formula & symmetry & case & theory & remark & result & experiment \\
\hline
RbCdP & P-6m2 & - & PBEsol+D3(BJ) & - & E$_{form}$ -0.32 eV atom⁻¹ & - \\
Ti$_8$Ni$_2$AgPd & I4/mmm & - & HSE03 & - & density of states N(E) averaged over approximately E$_F$ ± 0.4 eV 0.564 states/eV per atom & - \\
TaCrMn & Imma & - & r²SCAN+rVV10 & - & V/N 13.5 Å^3/atom & - \\
Ti6NbAlC4 & P-6m2 & - & GGA-PBEsol & - & incompressibility 174 GPa & - \\
In4NP3 & R3m & - & HSE & doubtful: the average over energy may be far from the value at the Fermi level itself, and can even change the other way & density of states N(E) averaged over approximately E$_F$ ± 0.2 eV 0.033 states/eV per atom & - \\
MgGeO3 & P21/m & +3.6% biaxial strain in the (001) plane & rVV10 & - & V/N 12.9 Å^3/atom & unstrained MgGeO3 (C2/c): volume = 10.88 Å³/atom (293 K, diffraction) \\
Co2Zn2Si & P-3m1 & on the lattice of Co2Al2Si & GGA-PBEsol & - & density of states N(E) averaged over approximately E$_F$ ± 0.2 eV 0.562 states/eV per atom; orientationally averaged unscreened plasma frequency 4.485 eV; ab-plane unscreened plasma frequency 5.068 eV; c-axis Drude plasma frequency 2.996 eV; ρ × λ (directional average) 13.15 10⁻¹⁶ Ω m²; resistivity–mean free path product in the basal plane 10.42 10⁻¹⁶ Ω m² & - \\
ordered Ge$_{1.5}$Si$_{1.5}$C & Pmm2 & at 6 GPa & rSCAN & - & V/N 15.2 Å^3/atom & - \\